Volume: calculated and measured

Ti2ReB2 (P4/mbm): measured: 11.09 Å³/atom (diffraction) | calculated: GGA-PBE 11.21 Å³/atom; r2SCAN meta-GGA 11.12 Å³/atom; GGA-PBEsol 10.92 Å³/atom; HSE06 hybrid DFT 11.01 Å³/atom; r2SCAN+SOC 11.12 Å³/atom
AcCl3 (P63/m): measured: 28.74 Å³/atom (diffraction) | calculated: GGA-PBEsol 28.14 Å³/atom; r2SCAN+D4 28.59 Å³/atom; r2SCANh 29.3 Å³/atom; r2SCAN meta-GGA 29.38 Å³/atom; PET-OMat-S (machine-learned potential) 29.7 Å³/atom
Mn16SiC4 (C2/m): measured: 10.61 Å³/atom (293 K, diffraction) | calculated: r2SCAN meta-GGA 11.34 Å³/atom
C6H9BrN4O (P-1): measured: 10.99 Å³/atom (223 K, diffraction) | calculated: r2SCAN+rVV10 10.28 Å³/atom
elpasolite Cs2NaBiF6: measured: 19.40 Å³/atom (diffraction) | calculated: DFT-LDA 17.76 Å³/atom; PBE0 19.78 Å³/atom; HSE06 hybrid DFT 19.8 Å³/atom; r2SCAN meta-GGA 19.19 Å³/atom; GGA-PBE 20.45 Å³/atom
C6H23N3NiO7S (P-1): measured: 8.39 Å³/atom (293 K, diffraction) | calculated: rVV10 8.134 Å³/atom
CeSiBO5 (P31): measured: 11.34 Å³/atom (diffraction); 11.32 Å³/atom (diffraction) | calculated: r2SCAN+rVV10 11.25 Å³/atom; HSE06 hybrid DFT 11.32 Å³/atom; r2SCAN meta-GGA 11.35 Å³/atom; r2SCAN+U 11.37 Å³/atom
L12 TaRh3: measured: 14.38 Å³/atom (diffraction) | calculated: GGA-PBE 14.74 Å³/atom; PET-OMAD-S (machine-learned potential) 14.19 Å³/atom; PBE0 14.27 Å³/atom; DFT-LDA 13.99 Å³/atom; r2SCAN meta-GGA 14.42 Å³/atom
orthorhombic PrScO3: measured: 13.01 Å³/atom (298 K, diffraction) | calculated: GGA-PBEsol 12.9 Å³/atom; PBE0 13.09 Å³/atom; r2SCAN meta-GGA 13.15 Å³/atom; DFT-LDA 12.58 Å³/atom; GGA-PBE 13.38 Å³/atom
Cu2Zn(SO3)2·2H2O (P21/c): measured: 10.44 Å³/atom (293 K, diffraction) | calculated: r2SCAN meta-GGA 10.35 Å³/atom
rock-salt YbSe: measured: 26.09 Å³/atom (diffraction); 22.67 Å³/atom (diffraction) | calculated: PBE0 26.49 Å³/atom; r2SCAN-L 24.87 Å³/atom; r2SCAN meta-GGA 24.69 Å³/atom; r2SCAN+rVV10, at 300 K with vibrations 24.5 Å³/atom; DFT-LDA 22.54 Å³/atom
Mo6Co7 (R-3m): measured: 12.90 Å³/atom (diffraction) | calculated: GGA-PBEsol 12.26 Å³/atom; HSE06 hybrid DFT 13.12 Å³/atom; r2SCAN meta-GGA 12.83 Å³/atom; GGA-PBE 12.71 Å³/atom; SevenNet-l3i5 (machine-learned potential) 12.78 Å³/atom